Computed values

We ran DFT-PBEsol on natisite-type Li₂TiGeO₅ (at 15 gigapascals) and found that its computed minimum direct energy gap is 4.125 eV. We ran DFT-PBEsol on Pb₂ZrTiO₆ [R3m] (-0.5% biaxial strain parallel to (0001)) and found that its computed minimum direct energy gap is 2.748 eV. When MgZn₃O₄ [Cm] (at 7.5 gigapascals) is calculated with PW91, the computed minimum direct energy gap is 1.476 eV. Experiment gives MgZn3O4 (alloy, P63mc) a band gap of 3.83 eV (film, optical absorption). When Al₃GaN₄ [Pm3̄m] (+2.25% biaxial strain parallel to (001)) is calculated with DFT-PBE, the computed minimum direct energy gap is 1.562 eV. In experiments on Al3GaN4 (alloy, P63mc), the band gap is 5.2 eV (film, doped, 295 K, photoluminescence).